DFT results

Compound  Space group  Functional  Remark  Isotropic shear modulus [GPa]  Isotropic Young's modulus [GPa]  Isotropic Poisson's ratio  Elastic constant C11 [GPa]  Elastic constant C12 [GPa]  Elastic constant C13 [GPa]  experiment
ScF3  Pm-3m, No. 221  r2SCAN+rVV10  -  44.1  115  0.308  263  18.8  18.8  -
half-Heusler TiNiSn  -  DFT-r2SCAN  -  76.5  194  0.265  247  82.5  82.5  shear modulus 67.5 GPa (half-Heusler, isotropic polycrystal, printed as c44, RUS), Young's modulus 171.6 GPa (half-Heusler, polycrystal, RUS), Poisson's ratio 0.271 (half-Heusler, polycrystal, RUS)
orthorhombic Ni2Si  -  DFT (LDA)  -  73.2  199  0.359  286  179  172  Young's modulus 160.88 GPa
fluorite CdF2  -  MS2  -  32.5  88.7  0.364  184  71.3  71.3  shear modulus 32.62 GPa (fluorite, 295 K, Hill average of single-crystal constants, ultrasonic pulse), Poisson's ratio 0.36 (fluorite, 295 K, Hill average of single-crystal constants, ultrasonic pulse), C11 184 GPa (fluorite, single crystal, 295 K), C12 66.2 GPa (fluorite, single crystal, 295 K)
zincblende HgTe  -  optB88-vdW  -  11.3  30.8  0.358  44.3  32.2  32.2  shear modulus 14.7 GPa, Young's modulus 39.4 GPa (290 K, Hill average from single-crystal stiffnesses), Poisson's ratio 0.35 (290 K, Hill average from single-crystal stiffnesses), C11 53.61 GPa (sphalerite, 300 K), C12 38.1 GPa (zincblende, 290 K)
eulytine (Bi4Si3O12)  -  PBE+D3  -  52.8  125  0.184  143  27.4  27.4  -
cubic SrCl2  -  MS2  -  15.2  40.2  0.325  75.0  20.0  20.0  shear modulus 14.34 GPa (fluorite, 300 K, Hill average of single-crystal constants, pulse ultrasonic elastic constants), Poisson's ratio 0.313 (fluorite, single crystal, 300 K, isotropic Hill average from single-crystal elastic constants, ultrasonic pulse), C11 70.2 GPa (195 K, ultrasonic pulse echo), C12 16.4 GPa (195 K, ultrasonic pulse echo)
rocksalt MgS  -  BLYP  -  47.5  116  0.218  119  43.2  43.2  -
NH4Cl phase III  -  LAK  -  14.8  38.2  0.289  51.1  19.7  19.7  -
TbN  Fm-3m, No. 225  B3LYP  -  122  293  0.198  315  85.3  85.3  -
C15 TaV2  Fd-3m, No. 227  r2SCAN+D3  -  34.4  98.1  0.424  278  184  184  shear modulus 47.8 GPa (10 K, resonant ultrasound spectroscopy), Poisson's ratio 0.375 (300 K, resonant ultrasound spectroscopy); TaV2 (alloy, Im-3m): Young's modulus 143.8 GPa (295 K, resonant ultrasound spectroscopy)
3C-SiC  F-43m, No. 216  MS2  -  200  465  0.162  413  138  138  shear modulus 192 GPa (zinc blende (3C, beta), quoted earlier experiment), Young's modulus 410 GPa (beta, ceramic, sintered), Poisson's ratio 0.17 (β), C11 390 GPa (cubic), C12 142 GPa (cubic)
zinc-blende BP  F-43m  DFT (LDA)  -  169  383  0.136  358  84.5  84.5  shear modulus 136 GPa, Young's modulus 324 GPa, Poisson's ratio 0.19, C11 315 GPa (zincblende), C12 100 GPa (zincblende, 298 K, Brillouin scattering)
CuH  P63mc  revPBE  -  32.2  87.4  0.356  143  80.2  80.1  -
garnet-type Co3Al2Si3O12  -  revPBE+D3  D3 may have made this false  87.6  225  0.283  292  112  112  -
cubic TiC  -  optB86b-vdW  -  186  451  0.211  542  119  119  shear modulus 182 GPa (cubic, 293 K, polycrystal average from single-crystal data), Young's modulus 460 GPa (cubic, ceramic, approximate), Poisson's ratio 0.19 (face centered cubic), C11 500 GPa (NaCl structure), C12 113 GPa